## PtRhY (Imma)
GGA-PBEsol results
density of states within about 0.2 eV of the Fermi level: 0.804 states/eV per atom
shear modulus (Hill average): 76.64 GPa
Young's modulus (Hill average): 201.2 GPa
Drude plasma energy (mean over directions): 4.060 eV
resistivity times mean free path, ρλ (mean over directions): 12.48 10⁻¹⁶ Ω m²
Poisson's ratio (Hill average): 0.313

## CrLa2CaO6 (R-3)
GGA-PBEsol results
remark: without LO-TO splitting
highest zone-center phonon frequency: 678 cm⁻¹

## ZnO (zinc oxide) (R3m), uniaxially strained by +4.5% along [0001], zero transverse strain
Tersoff (force field) results
energy relative to the unstrained cell: 15.97 meV/atom
uniaxial stress, positive in tension: 9.491 GPa

## Zr2TiSe3H3I3 (Cm)
MS-B86bl results
hole mass (harmonic mean over directions): 0.887 m_e

## Rb2CsCl3 (P-3m1)
DFT-LDA results
bulk modulus: 21 GPa

## Mg2CaTe3 (P-3m1)
HSE06 hybrid DFT results
calculated smallest direct gap: 2.459 eV

## scheelite-type yttrium orthovanadate (I41/a)
DFT-LDA results
formation energy: -3.3 eV per atom

## Pb4SiGe3 (P3m1), -2.25% biaxial strain in (10-10), no Poisson relaxation
GGA-PBEsol results
remark: without LO-TO splitting
highest zone-center phonon frequency: 343 cm⁻¹

## NaScTe2 (R3m)
GGA-PBEsol results
remark: doubtful
mean electronic relative permittivity: 8.697
long-wavelength refractive index (mean over directions): 2.949

## PtPd3S4 (Fmmm)
GGA-PBEsol results
shear modulus (Hill average): 23.24 GPa
Young's modulus (Hill average): 65.56 GPa
highest zone-centre vibration of the computed cell: 431.7 cm⁻¹
energy of mixing from PtS and PdS in the P42/mmc structure: -0.825 meV/atom
Poisson's ratio (Hill average): 0.411
longitudinal speed of sound in a polycrystal: 4.595 km/s

## Al2In2P2AsSb (P1)
GGA-PBEsol results
remark: doubtful
static dielectric constant: 14

## CoNi (Pm-3m)
r2SCAN+SOC results
net magnetic moment: 1.3 μB per atom
experiment: CoNi (Fm-3m): saturation moment per atom 1.2 μB (extrapolated to 0 K and infinite field, magnetic induction)

## MoWSiGe3 (Cm)
MACE-MPA-0 (machine-learned potential) results
formation energy: -0.1 eV per atom

## CN (Pnnm)
GGA-PBEsol results
volume: 6 Å³ per atom

## BaSbAs (Amm2)
vdW-DF results
volume: 35 Å³ per atom

## CoSn2 (cobalt distannide) (I4/mcm)
DFT-LDA results
volume: 17 Å³ per atom
experiment: volume 18.42 Å³/atom (diffraction)